Task: estimate the PBE+D3(BJ) result for W4S5Se3 (space group Pm).
Answer: lattice parameter a 5.539 Å, b lattice parameter 3.199 Å, unit-cell edge length c 12.40 Å, calculated density 8.556 g/cc, mean nearest-neighbor separation 2.439 Å and β angle of the conventional unit cell 90.02 °

Q: What does PBEsol give for CoNi$_3$Ge$_2$Si$_2$ (space group P4mm) (+0.8% axial strain in the [001] direction)?
A: The lattice parameter a is 4.476 Å, the unit-cell edge length c is 4.799 Å, the calculated density is 7.538 g/cc, the mean nearest-neighbor separation is 2.367 Å, the shortest bond length from Ni to its first coordination sphere is 2.320 Å and the d$_{max}$ from Ni to its first coordination shell is 2.724 Å.

Task: estimate the PBEsol result for Rb2MnF4 (space group I4/mmm) (+0.75% biaxial strain in the (001) plane).
Answer: lattice parameter a 4.244 Å, unit-cell edge length c 13.65 Å, calculated density 4.076 g/cc, mean nearest-neighbor separation 2.287 Å, shortest bond length from Mn to its first coordination sphere 2.081 Å and d$_{max}$ from Mn to its first coordination shell 2.122 Å
Experimentally, unstrained Rb2MnF4 (K2NiF4 type, I4/mmm) has a = 4.23 Å (single crystal, 300 K, X-ray diffraction) and a density of 3.987 g/cm³ (X-ray density).

Q: What does PBEsol give for hexagonal tungsten trioxide (space group P6/mmm) (under 15 GPa pressure)?
A: The lattice parameter a is 7.184 Å, the unit-cell edge length c is 3.723 Å, the calculated density is 6.941 g/cc, the mean nearest-neighbor separation is 1.863 Å, the shortest bond length from O to its first coordination sphere is 1.862 Å and the d$_{max}$ from O to its first coordination shell is 1.865 Å.
In the lab, WO3 (P21/c) at ambient pressure shows a density of 7.16 g/cm³ (crystalline, approximate). In the lab, WO3 (P6/mmm) at ambient pressure shows a = 7.298, c = 3.899 Å (diffraction).

Q: What does r²SCAN+D3(BJ) give for TiSn$_2$SSe$_5$ (space group P3m1) (+1.5% axial strain in the [11$\bar{2}$0] direction)?
A: The lattice parameter a is 3.721 Å, the unit-cell edge length c is 18.24 Å, the calculated density is 5.362 g/cc, the d$_{max}$ from Se to its first coordination shell is 2.695 Å and the mean strain normal to the load axis is -0.393 %.

Q: What does PBEsol give for ordered In$_{0.5}$Ga$_{0.5}$FeO$_3$ (space group P$\bar{3}$m1) (magnetic moments reversed on every other (0001) plane)?
A: The lattice parameter a is 3.210 Å, the unit-cell edge length c is 11.78 Å, the calculated density is 6.197 g/cc and the mean nearest-neighbor separation is 1.936 Å.

Q: What does PBE give for K$_3$CO$_3$F (space group R$\bar{3}$c)?
A: The lattice parameter a is 7.570 Å, the unit-cell edge length c is 16.41 Å, the calculated density is 2.401 g/cc, the mean nearest-neighbor separation is 1.972 Å, the shortest bond length from C to its first coordination sphere is 1.304 Å and the d$_{max}$ from C to its first coordination shell is 1.304 Å.
When K3CO3F (R-3c) is measured, a = 7.418, c = 16.392 Å (diffraction).

Task: estimate the PBE+U result for Sr$_6$Mn$_3$SnO$_{14}$ (space group Amm2).
Answer: lattice parameter a 5.574 Å, b lattice parameter 5.574 Å and unit-cell edge length c 20.39 Å

Task: estimate the PBEsol result for MnCoNi$_6$ (space group Pmm2) (+2% axial strain in the [010] direction).
Answer: lattice parameter a 3.994 Å, b lattice parameter 5.034 Å, unit-cell edge length c 4.253 Å, calculated density 9.049 g/cc, mean nearest-neighbor separation 2.451 Å and shortest bond length from Ni to its first coordination sphere 2.447 Å

Q: What does rev-vdW-DF2 give for Ge$_2$InSbTe$_5$ (space group P$\bar{3}$m1) (+2.4% isotropic strain within the (0001) plane)?
A: The lattice parameter a is 4.335 Å, the unit-cell edge length c is 33.72 Å, the calculated density is 6.174 g/cc, the mean nearest-neighbor separation is 2.956 Å, the shortest bond length from In to its first coordination sphere is 2.960 Å and the d$_{max}$ from In to its first coordination shell is 3.138 Å.
Experiment gives unstrained Ge2InSbTe5 (trigonal, P-3m1) a density of 6.4356 g/cm³ (X-ray density from lattice parameters).

Task: estimate the PBE result for SnMoO$_4$F$_2$ (space group Pmmm) (under 2 GPa pressure).
Answer: lattice parameter a 3.829 Å, b lattice parameter 4.114 Å, unit-cell edge length c 7.807 Å, calculated density 4.275 g/cc and mean nearest-neighbor separation 1.911 Å

Q: What does r2SCAN give for ordered Sn$_{0.5}$Si$_{0.5}$O$_2$ (space group P321)?
A: The lattice parameter a is 5.299 Å, the unit-cell edge length c is 9.584 Å, the calculated density is 3.004 g/cc and the mean nearest-neighbor separation is 1.743 Å.

Task: estimate the PBE result for BaSnZr$_2$O$_6$ (space group Pmm2).
Answer: lattice parameter a 4.199 Å, b lattice parameter 8.401 Å, unit-cell edge length c 4.278 Å, calculated density 5.882 g/cc, mean nearest-neighbor separation 2.169 Å and shortest bond length from Sn to its first coordination sphere 2.377 Å

Q: What does PBEsol give for ordered Sn$_{0.5}$Si$_{0.125}$Ge$_{0.375}$ (space group P3m1)?
A: The lattice parameter a is 4.286 Å, the unit-cell edge length c is 14.15 Å, the calculated density is 5.317 g/cc, the mean nearest-neighbor separation is 2.568 Å, the shortest bond length from Ge to its first coordination sphere is 2.462 Å and the d$_{max}$ from Ge to its first coordination shell is 2.654 Å.

Task: estimate the PBEsol result for Sn$_4$Ge$_3$Si$_5$ (space group Cm) (+2% isotropic strain within the (100) plane).
Answer: lattice parameter a 9.988 Å, b lattice parameter 4.217 Å, unit-cell edge length c 16.35 Å, calculated density 4.246 g/cc, mean nearest-neighbor separation 2.490 Å and shortest bond length from Ge to its first coordination sphere 2.425 Å

Q: What does r2SCAN give for Ti$_3$TaNb$_4$Ru$_8$ (space group P4mm)?
A: The lattice parameter a is 3.060 Å, the unit-cell edge length c is 26.12 Å, the calculated density is 10.21 g/cc, the mean nearest-neighbor separation is 2.672 Å, the shortest bond length from Nb to its first coordination sphere is 2.701 Å and the d$_{max}$ from Nb to its first coordination shell is 3.402 Å.

Task: estimate the PBE result for ordered Ga$_{0.8}$Al$_{0.2}$As$_{0.6}$Sb$_{0.4}$ (space group Cm) (-1.6% isotropic strain within the (001) plane).
Answer: lattice parameter a 13.69 Å, b lattice parameter 4.132 Å, unit-cell edge length c 10.29 Å, calculated density 5.031 g/cc, mean nearest-neighbor separation 2.509 Å and shortest bond length from Al to its first coordination sphere 2.475 Å

Task: estimate the PBEsol result for PbTi$_2$SnO$_6$ (space group Fm$\bar{3}$m).
Answer: lattice parameter a 7.823 Å, calculated density 7.181 g/cc and mean nearest-neighbor separation 2.118 Å

Q: What does r2SCAN give for PbSc2B2O7 (space group R32)?
A: The lattice parameter a is 5.173 Å, the unit-cell edge length c is 26.15 Å, the calculated density is 3.541 g/cc, the mean nearest-neighbor separation is 1.608 Å, the shortest bond length from Pb to its first coordination sphere is 2.589 Å and the d$_{max}$ from Pb to its first coordination shell is 2.589 Å.

Q: What does r2SCAN give for ordered Sn$_{0.25}$Si$_{0.25}$Ge$_{0.5}$O$_2$ (space group P$\bar{1}$)?
A: The lattice parameter a is 4.461 Å, the b lattice parameter is 5.293 Å, the unit-cell edge length c is 5.295 Å, the calculated density is 6.062 g/cc, the mean nearest-neighbor separation is 1.841 Å and the shortest bond length from Si to its first coordination sphere is 1.783 Å.

Q: What does PBEsol give for ordered Hf$_{0.5}$Zr$_{0.5}$N (space group P4mm) (-2% isotropic strain within the (001) plane)?
A: The lattice parameter a is 3.128 Å, the unit-cell edge length c is 13.71 Å, the calculated density is 11.05 g/cc, the mean nearest-neighbor separation is 2.212 Å, the shortest bond length from Zr to its first coordination sphere is 2.212 Å and the d$_{max}$ from Zr to its first coordination shell is 2.329 Å.

Q: What does PBE+D3(BJ) give for TaNbS3Se (space group P3m1) (-0.8% biaxial strain in the (0001) plane)?
A: The lattice parameter a is 3.305 Å, the unit-cell edge length c is 12.13 Å, the calculated density is 6.495 g/cc, the mean nearest-neighbor separation is 2.481 Å, the shortest bond length from Ta to its first coordination sphere is 2.450 Å and the d$_{max}$ from Ta to its first coordination shell is 2.591 Å.

Q: What does LDA give for GeTi$_3$Se$_8$ (space group P$\bar{4}$m2) (under 1 GPa pressure)?
A: The lattice parameter a is 4.337 Å, the unit-cell edge length c is 12.91 Å, the calculated density is 5.798 g/cc, the mean nearest-neighbor separation is 2.500 Å and the avg. NN distance at the Ge site (4 neighbors) is 2.556 Å.

Task: estimate the PBE result for PdNi (space group P$\bar{6}$m2).
Answer: lattice parameter a 2.706 Å, unit-cell edge length c 4.229 Å, calculated density 10.22 g/cc, mean nearest-neighbor separation 2.629 Å, shortest bond length from Ni to its first coordination sphere 2.629 Å and d$_{max}$ from Ni to its first coordination shell 2.706 Å

Q: What does PBE give for rhenium (space group P6$_3$/mmc) (+2% axial strain in the [0001] direction)?
A: The lattice parameter a is 2.762 Å, the unit-cell edge length c is 9.131 Å, the calculated density is 20.50 g/cc, the mean nearest-neighbor separation is 2.762 Å, the shortest bond length from Re to its first coordination sphere is 2.762 Å and the d$_{max}$ from Re to its first coordination shell is 2.785 Å.
When unstrained Re (hex, P63/mmc) is measured, the density is 21 g/cm³.

Q: What does PBEsol give for L11 NiCu (under 2 GPa pressure)?
A: The lattice parameter a is 2.462 Å, the unit-cell edge length c is 12.15 Å, the calculated density is 9.551 g/cc, the mean nearest-neighbor separation is 2.462 Å, the shortest bond length from Cu to its first coordination sphere is 2.462 Å and the d$_{max}$ from Cu to its first coordination shell is 2.474 Å.

Q: What does r2SCAN give for a nanosheet of HfSnS$_2$Se$_2$ (in-plane uniaxial ε = -1%, ⊥ shortest lattice translation)?
A: The lattice parameter a is 3.730 Å, the b lattice parameter is 6.472 Å, the mean nearest-neighbor separation is 2.579 Å, the thickness between the outermost atoms is 3.044 Å, the shortest bond length from S to its first coordination sphere is 2.513 Å and the d$_{max}$ from S to its first coordination shell is 2.708 Å.

Q: What does PBE+D3(BJ) give for NbSSe (space group R3m) (-0.8% isotropic strain within the (0001) plane)?
A: The lattice parameter a is 3.333 Å, the unit-cell edge length c is 18.15 Å, the calculated density is 5.819 g/cc, the mean nearest-neighbor separation is 2.500 Å, the shortest bond length from S to its first coordination sphere is 2.451 Å and the d$_{max}$ from S to its first coordination shell is 2.451 Å.

Task: estimate the PBE+D3(BJ) result for ordered PtS$_{1.5}$Se$_{0.5}$ (space group P3m1) (under 1 GPa pressure).
Answer: lattice parameter a 3.590 Å, unit-cell edge length c 10.07 Å, calculated density 8.349 g/cc, mean nearest-neighbor separation 2.413 Å and avg. NN distance at the Pt site (6 neighbors) 2.420 Å

Q: What does PBEsol give for tausonite (strontium titanate)?
A: The lattice parameter a is 3.896 Å, the calculated density is 5.153 g/cc, the mean nearest-neighbor separation is 2.109 Å, the shortest bond length from Sr to its first coordination sphere is 2.755 Å and the d$_{max}$ from Sr to its first coordination shell is 2.755 Å.
As measured, it has a = 3.905 Å (perovskite, 298 K, cubic or pseudocubic cell) and a density of 5.13 g/cm³ (synthetic).

Q: What does PBE+D3(BJ) give for BiSbSTe$_2$ (space group R3m) (+1.2% isotropic strain within the (0001) plane)?
A: The lattice parameter a is 4.247 Å, the unit-cell edge length c is 28.53 Å, the calculated density is 6.907 g/cc, the mean nearest-neighbor separation is 2.938 Å, the shortest bond length from Bi to its first coordination sphere is 3.035 Å and the d$_{max}$ from Bi to its first coordination shell is 3.286 Å.

Q: What does PBE+D3(BJ) give for GeSSe (space group P3m1) (-0.5% axial strain in the [1$\bar{1}$00] direction)?
A: The lattice parameter a is 3.500 Å, the unit-cell edge length c is 5.863 Å, the calculated density is 4.888 g/cc, the mean nearest-neighbor separation is 2.475 Å, the shortest bond length from Ge to its first coordination sphere is 2.446 Å and the d$_{max}$ from Ge to its first coordination shell is 2.534 Å.
When unstrained GeSSe (β) is measured, the density is 3.6 g/cm³ (phase obtained by shock compression).